Simulation summary

DFT (PBEsol) gives 3C-silicon carbide a harmonic mean of the directional hole effective masses of 0.492 m0. Experimentally, it has a hole mass of 0.45 m_e (3C).

DFT (PBEsol) predicts that L12 TiCo3 in Pm-3m (-1% biaxial strain in the (110) plane) has a V/N of 11 Å³/atom. As measured, unstrained TiCo3 (Pm-3m) has a volume of 11.38 Å³/atom (diffraction).

DFT (PBEsol) predicts that Mg$_{4}$SnSiO$_{8}$ in F$\bar{4}$3m, no. 216 (remark: without LO-TO splitting) has a highest-frequency Γ mode without LO–TO splitting of 778 1/cm.

PET-OMAD-S (machine-learned potential) predicts that CuSbS$_{2}$ (copper antimony disulfide) in Amm2, no. 38 has a V/N of 18 Å³/atom. When CuSbS2 (Pnma) is measured, the volume is 20.70 Å³/atom (diffraction).

DFT (PBE) gives Mo$_{5}$Ag in P2/m, no. 10 (+1% uniaxial strain along [001]) a V/N of 16 Å³/atom.

GW (G₀W₀@PBE) predicts that rock-salt calcium telluride (+2% uniaxial strain along [001]) has a calculated E$_{g}$ of 2.8 eV. Measurements on unstrained CaTe (Fm-3m) find an optical gap of 4.1 eV.

PET-OMat-S (machine-learned potential) predicts that ordered Mg$_{0.5}$Zn$_{0.5}$Se in R$\bar{3}$m, no. 166 (-1% uniaxial strain along [0001]) (remark: without LO-TO splitting) has a highest-frequency Γ mode without LO–TO splitting of 255 1/cm.

DFT (PBE) gives Sc$_{2}$GaAl$_{2}$Sb$_{5}$ in Cm, no. 8 (Cm order with 50% unlike pairs) (remark: doubtful: it includes the strain energy of another functional's geometry) a ΔE relative to the Imm2 configuration of 2.212 meV per atom.